First-principles data

| Crystal | Symmetry | Case | Functional | Mean atomic volume [Å3/atom] | experimental value |
|---|---|---|---|---|---|
| sinoite (Si2N2O) | - | - | MACE-MPA-0 (machine-learned potential) | 12.2 | volume 11.82 Å³/atom (diffraction) |
| rhombohedral GeSb2S4 | No. 160 | -2.4% biaxial strain in the (0001) plane | DFT (LDA) | 21.1 | - |
| fluorite-type PtGa2 | No. 225 | - | MS2 | 17.1 | volume 17.21 Å³/atom (diffraction) |
| rock-salt LuS | Fm-3m | -2% biaxial strain in the (110) plane | PBE+D3(BJ) | 18.2 | unstrained LuS (Fm-3m): volume 19.12 Å³/atom (diffraction) |